Al<sub>3</sub>N<sub>6</sub>Sc<sub>2</sub>Y (space group #156) by PET-OMAD-S (machine-learned potential) (remark: without LO-TO splitting) -> top optical phonon 723 cm-1
Hf<sub>3</sub>Se<sub>8</sub>Ta<sub>2</sub>Te<sub>2</sub> (space group #156), under 1 GPa by PBE+D3(BJ) -> density of states within about 0.4 eV of the Fermi level 0.385 states/eV per atom
AlNiY (space group #189) by DFT-PBEsol -> density of states within about 0.2 eV of the Fermi level 0.752 states/eV per atom
ordered Si<sub>0.5</sub>Ge<sub>0.5</sub> (space group #119) by GFN1-xTB (tight binding) (remark: without LO-TO splitting) -> top optical phonon 433 cm-1; vs expt.: Si0.5Ge0.5 (diamond-type random alloy, Fd-3m): highest zone-centre phonon = 490 cm⁻¹ (film, 300 K, Raman scattering)